Calculated properties

crystal & space group & case & functional & computed E$_{g}$^dir [eV] & experimental value \\
\hline
potassium thorium copper sulfide K$_{2}$ThCu$_{2}$S$_{4}$ & C2/m, no. 12 & under 3 GPa & HISS & 2.243 & K2ThCu2S4 (C2/m) at ambient pressure: band gap = 2.17 eV (optical measurement) \\